Calculated properties

## ordered In0.5Al0.5P0.5Sb0.5 [P3m1, no. 156], (10-10)-plane biaxial strain: +2%
GGA-PBEsol results
theoretical energy gap: 0.0 eV

## PbSiN2 [P3m1], -0.5% biaxial strain in the (0001) plane
LDA results
theoretical energy gap: 0.8 eV

## ordered W0.5Mo0.5O3 [Cmcm, no. 63], (001)-plane biaxial strain: -4.5%
HSE06@PBE results
theoretical energy gap: 1.6 eV

## CdIn2GeO6 [P-6m2, no. 187]
HSE results
theoretical energy gap: 0.0 eV

## gamma-copper(I) chloride, -1% [001] uniaxial strain
GW (G0W0 from PBE) results
theoretical energy gap: 1.7 eV
expt.: unstrained CuCl (F-43m): band gap = 3.4 eV

## BaSr2MgSn2O8 [P-3m1, no. 164]
HSE06@PBE results
theoretical energy gap: 3.8 eV

## cubic strontium fluoride
GW (G0W0 from PBE) results
theoretical energy gap: 10.2 eV

## γ-GaSe [R3m]
HSE06@PBE results
theoretical energy gap: 1.4 eV
expt.: band gap = 2.1 eV (Photoluminescence)